With LDA, we obtain for Na3VO4 (Pnma) (compare: structure) a volume V calculated within the local density approximation (LDA) of 11.72 A^3/atom and a LDA formation energy of -2.354 eV atom⁻¹. Experiment gives Na3VO4 (phase not stated) a formation enthalpy of -1763.5 kJ/mol (298 K).
Calculations on K2NaBiBr6 (P21/c) with r2SCAN yield a density of 3.87 g/cm3 and a crystal binding energy relative to isolated atoms of 2.82 eV atom⁻¹.
Calculations on Ca₃SbAs (Pnma) with r2SCAN yield a net magnetization of 0.00 μ_B/atom.
With r2SCAN+rVV10, we obtain for SnHfO₄ (Cmmm) an electron effective mass of 0.37 m_0.
With PBE, we obtain for a (110)-oriented surface of La₂AsTe (P4/mmm) a work function of 2.97 eV.
Calculations on Li₄K₂O₃ (I4/mmm) with r2SCAN yield a volume per atom of 11.4 A^3/atom.
Calculations on a (0001)-oriented surface of La₈NaH₈S₆ (R3m) (alternative slab cut) with r2SCAN yield a surface energy per unit area of 0.80 J m-2.
With HSE06, we obtain for AuPS4 (I-4) a calculated band gap of 0.87 eV.
With effective-mass theory with HSE06 parameters and dopant level, we obtain for GaP with 1×10¹⁷ cm⁻³ Cd at +0.5% strain a BE of 62.1 meV and a ⟨r²⟩^(1/2) of 1.91 nm.
Calculations on HfBeBi (Cmcm) with the learned potential PET-MAD, at its own relaxed structure and not DFT's yield an equilibrium volume predicted by a machine-learned interatomic potential of 21.42 A^3/atom, a formation energy ΔEf with structures relaxed and evaluated by a machine-learned interatomic potential of -0.266 eV atom⁻¹ and a ΔE_MLIP vs. competing phases (all phases MLIP-relaxed) of -19 meV/atom.
With r2SCAN, we obtain for a He interstitial defect in Al₇N₅ (P3m1) a binding energy of a single interstitial He atom of -1.29 eV, a change in cell volume induced by one extra helium atom of 3.8 Å3 and a total magnetic moment of the cell with one extra He atom relative to the pristine cell of 0.00 μ_B.
Calculations on Ta₂Hg₂O₇ pyrochlore with r2SCAN+rVV10 yield a density of 10.19 g/cm3, an energy relative to the most stable decomposition products of -26 meV/atom and a crystal binding energy relative to isolated atoms of 5.67 eV atom⁻¹.
With PBEsol, we obtain for Cd₂Rb₃Br₂F₅ (I4/mmm) a calculated lowest direct bandgap of 3.00 eV.
With RPBE, we obtain for the −1% strained Rh₃Sn/Rh(111) surface at 100 Pa and 60 °C (remark: counted from water less hydrogen) a ΔE(O*) of 1.03 eV.
Calculations on Li2Si2O5 (Pbcn) with r2SCAN yield a volume per atom of 11.0 A^3/atom. Measurements on it find a volume of 11.06 Å³/atom (diffraction).
Calculations on LaGaSb2 (C2221) with a learned potential, on slabs that it relaxed and DFT didn't yield a weighted surface energy ⟨γ⟩ from the Wulff construction (slabs optimised with an ML potential, not with DFT) of 0.89 J m-2, a Wulff area fraction of the main facet family from slabs relaxed with a machine-learning potential but not with DFT of 35 %, a Wulff shape flatness (MLIP-relaxed slabs, no DFT relaxation) of 1.02, an elongation of the Wulff construction from slabs optimized with a machine learning interatomic potential but not with DFT of 1.1 and a Wulff shape sphericity (MLIP-relaxed slabs, no DFT relaxation) of 0.95.
Calculations on Pb₂Li₄CsCl₁₃ (P1̄) with r2SCAN yield a net magnetization of 0.00 μ_B/atom.
Calculations on Si: silicon with 1 Au, 2 C and 2 H added, and 2 Si removed, structure 3a953e with r2SCAN yield an energy change from the start of -0.52 eV.
With r2SCAN, we obtain for a (101̄0)-oriented surface of Pt₅Ba (P6/mmm) a surface energy per unit area of 1.46 J m-2.
Calculations on GaCsSe₂-mC16 (C2/c) with r2SCAN+rVV10 yield a net magnetization of 0.00 μ_B/atom.
Calculations on ZnIr₃B₂ (I4̄m2) with r2SCAN yield a volume per atom of 11.8 A^3/atom.
With r2SCAN, we obtain for BeBaSiO₄ (P6₃) an E_form of -3.19 eV atom⁻¹.
Calculations on K2NaAlP2 (Ibam) with r2SCAN yield a calculated band gap of 2.10 eV.
With PET-MAD, in a cluster expansion on structures that the potential relaxed and DFT didn't, we obtain for CaThGe3 (P-4m2) (pair: Ca Th) (remark: or higher) a disordering temperature from a cluster expansion fitted to a machine-learning potential of 4000 K and a temperature of complete disorder from a cluster expansion fitted to a machine-learned potential of 4000 K.